Calculated properties

Compound & Space group & Theory & Volume [A^3/atom] & experimental value \\
\hline
Mn$_{2}$PdPt & Cmmm & r2SCAN & 15 & - \\
Mg2VSe4F & C2/m & r2SCAN+rVV10 & 20 & - \\
O$_{6}$S$_{2}$Sr$_{4}$ & P1 & r2SCAN & 18 & - \\
LuO$_{6}$Sc$_{3}$ & P2$_{1}$/m & r2SCAN & 12 & - \\
Be$_{8}$MgP$_{6}$ & P2$_{1}$/m & r2SCAN & 14 & - \\
α-Na$_{2}$O$_{3}$Pt & C2/c & r2SCAN & 11 & volume = 11.23 Å³/atom (diffraction) \\
Fe$_{4}$GaLiO$_{8}$ & F$\bar{4}$3m & r2SCAN+U & 11 & - \\
AlInSn & P2 & r2SCAN & 26 & - \\